Calculated properties

Crystal & Space group & Theory & ΔHf [eV atom⁻¹] & expt. \\
\hline
B3AlP2Sb2 & P3m1 & MS-PBEl & 0.13 & - \\
Pt8Cu2ZnHg & I4/mmm & GGA-PBEsol & -0.12 & - \\
YRu & P63/mmc & r²SCAN & -0.31 & - \\
CuSbS4 & C2/c & r2SCAN+D3(BJ) & -0.06 & - \\
NbW & Cmme & rMS-RPBEl & -0.04 & - \\
La2AgAuIn2Ga4 & C2 & HSE & -0.60 & - \\
TiSnPtS6 & P3m1 & r2SCAN+D3(BJ) & -0.88 & - \\
BaNiZnCl6 & P312 & DFT-LDA & -1.55 & - \\
Na2CuPS4 & I-4 & GGA-PBEsol & -0.70 & - \\
LaPd2Au & R-3m & BEEF-vdW & -0.71 & - \\
HfPt2Se5Te & Cm & optB88-vdW & -0.62 & - \\
MnTe2 (manganese ditelluride) & P-3m1 & BEEF-vdW & -0.24 & MnTe2 (Pa-3): formation enthalpy = -125 kJ/mol (at 298 K, from electromotive forces at 300–450 K) \\